First-principles data

Compound, Space group, experimental value, Theory, V/N [A^3/atom]
K7AsS2, Ibam, -, HSE06+D3, 31.0
TaSeBr, R3m, -, vdW-DF-cx, 23.0
Ag15CuP16N32, I-4, -, r2SCANh, 10.9
CuGaSiTe2Se2, C2, -, r2SCAN+rVV10, 25.8
MgCr9Te10, P-3m1, -, r2SCAN, 24.0
CdZnGaAsS2, P3m1, -, r2SCAN, 22.6
Ru7RhSi8, Pm-3m, -, r2SCAN, 12.4
Zr3N4, Pnma, Zr3N4 (I-43d): volume = 10.94 Å³/atom (diffraction), r2SCAN, 11.8
Zr26Ni27Sn26Sb, F-43m, -, r2SCAN, 19.2
Cs6Cu12ScTi2Mo2ReTe8Se12S4, Pm, -, r2SCAN, 28.9
BeCo3Al8O16, P63mc, -, r2SCAN+U, 9.2
LaNb2O6, Pmma, -, r2SCAN, 13.8